Calculated properties

alpha-SSn, +2.4% biaxial strain in the (100) plane by rev-vdW-DF2 → computed band gap 1.1 eV; vs observed: unstrained SSn (Pnma): band gap = 1.01 eV (powder, diffuse reflectance spectroscopy)
trigonal ordered CuIn₀.₅Al₀.₅O₂ [P3̄m1], +1% biaxial strain in the (10-10) plane by PBE+D3(BJ) → computed band gap 0.7 eV